Computed values

[PET-OMAD-S (machine-learned potential)] GaAl3N3As (P3m1) (remark: without LO-TO splitting): maximum zone-center phonon frequency (no LO-TO splitting) = 699 cm⁻¹
[PBEsol] HgZnSTe (I212121), -0.75% uniaxial strain along [001]: calculated direct gap Eg,dir = 0.290 eV
[HSE06] HfIn5 (Cmmm): lowest optical phonon frequency at Γ (imaginary shown as negative) = 36.05 cm⁻¹
[PET-OMat-S (machine-learned potential)] SrHfV2O8 (P-3m1, #164): V/N = 16 Å3/atom
[HSE06+D3] Bi2S2BrI (Pmm2, #25), on the lattice of Lu2S2BrI (remark: without LO-TO splitting): maximum zone-center phonon frequency (no LO-TO splitting) = 277 cm⁻¹
[rev-vdW-DF2] SnPtS4 (P-3m1, #164), +4.5% uniaxial strain along [1-100]: V/N = 21 Å3/atom
[HSE06] Y3ZrO (Pm-3m, #221) (remark: doubtful: it includes the strain energy of another functional's geometry): formation enthalpy = -1.1 eV atom⁻¹
[Stillinger-Weber (force field)] Zn3CdSSe2Te (P1, #1), -0.8% uniaxial strain along [001]: strain energy = 0.416 meV per atom, axial stress under uniaxial loading (tensile positive) = -0.680 GPa
[PBEsol] Heusler Rh2CuSn: formation enthalpy = -0.4 eV atom⁻¹
[LDA] beryllium sulfide (P4/nmm, #129): V/N = 15 Å3/atom
[rev-vdW-DF2] CaAl2Te4 (I422, #97): GH = 13.46 GPa, E_Hill = 35.17 GPa, elastic constant C11 = 35.27 GPa, elastic constant C12 = 30.14 GPa, elastic constant C13 = 16.07 GPa
[HSE06] AuSi (Pnma, #62) (remark: without LO-TO splitting): maximum zone-center phonon frequency (no LO-TO splitting) = 307 cm⁻¹
[r²SCAN] Zr2P2S (I4/mmm, #139): V/N = 31 Å3/atom
[PBEsol] HfTa2V3C6 (P4mm, #99): incompressibility = 303 GPa
[SCAN0] InAl3AsPSb2 (Cm, #8): ΔE_mix vs. Cm InAl3As2Sb2 and Cm InAl3P2Sb2 = 5.856 meV per atom
[PBEsol] V7Cr (I4/mmm), -1.5% biaxial strain in the (001) plane: lowest optical phonon frequency at Γ (imaginary shown as negative) = 156.4 cm⁻¹
[PBEsol] CuGa2AsTe2 (I-4m2, #119): lowest optical phonon frequency at Γ (imaginary shown as negative) = 50.71 cm⁻¹, average lattice thermal conductivity at 300 K = 13.25 W/mK, lattice thermal conductivity perpendicular to the c axis at 300 K = 14.60 W/mK, mean κ_lat of the monoisotopic crystal at T = 300 K = 13.59 W/mK
[r²SCAN] SrRu2O6 (P-31m): lattice constant a = 5.257 angstrom, lattice parameter c = 5.115 angstrom, mass density = 5.233 g/cm3, avg. NN distance rNN = 1.996 angstrom; vs experiment: a = 5.201, c = 5.23 Å (293 K, X-ray powder diffraction)
[PBEsol] Ti2IrN (R-3m): calculated bandgap = 0.0 eV
[PET-OMat-S (machine-learned potential)] VPd3Se4 (P-43m, #215), on the lattice of VNi3Se4 (remark: without LO-TO splitting): maximum zone-center phonon frequency (no LO-TO splitting) = 299 cm⁻¹
[r²SCAN] Mg3S2Se (Immm, #71): lattice constant a = 3.733 angstrom, lattice parameter b = 5.291 angstrom, lattice parameter c = 11.21 angstrom, mass density = 3.239 g/cm3, avg. NN distance rNN = 2.601 angstrom
[PBEsol] ZrTi3N4O2 (Cm, #8): polycrystalline shear wave velocity = 4.511 km/s, Debye temperature from elastic constants = 665.3 K
[PBEsol] wulfenite (lead molybdate) (I41/a, #88) (remark: doubtful: two programs disagree under PBEsol): lattice thermal conductivity κL along c at 300 K = 1.218 W/mK; vs experiment: thermal conductivity = 1.5 W/(m K) (along c)
[r²SCAN] Ir2PtCuAl4 (C222, #21): ρ(300 K) = 17 uOhm cm
[SCAN+rVV10] Mg2BiSbO6 (R-3, #148): formation enthalpy = -2.1 eV atom⁻¹
[DD-RSH-CAM] SrMgO4 (C2, #5): calculated bandgap = 7.4 eV
[SevenNet-0 (machine-learned potential)] TiTa5C3 (R3): GH = 74.58 GPa, E_Hill = 202.1 GPa, elastic constant C11 = 352.9 GPa, elastic constant C12 = 157.3 GPa, elastic constant C13 = 174.7 GPa, elastic constant C33 = 376.1 GPa
[HSE06] Sr2Ru4Ge2AsP (Amm2, #38), +2% biaxial strain in the (100) plane: strain energy = 8.679 meV per atom, average in-plane stress (tensile positive) = 3.569 GPa
[PBEsol] K2SF6 (Fm-3m, #225): VRH Poisson's ratio = 0.294, polycrystalline P-wave velocity = 3.466 km/s, polycrystalline shear wave velocity = 1.873 km/s, Debye temperature from elastic constants = 250.3 K
[PBEsol] potassium dichloroargentate (P-4m2, #115) (remark: without LO-TO splitting): maximum zone-center phonon frequency (no LO-TO splitting) = 227 cm⁻¹
[rSCAN] PbSbO2I (Cmcm, #63): V/N = 22 Å3/atom
[TM] BaSrAuSb (F-43m, #216): hole conductivity effective mass (directional harmonic mean) = 0.230 m0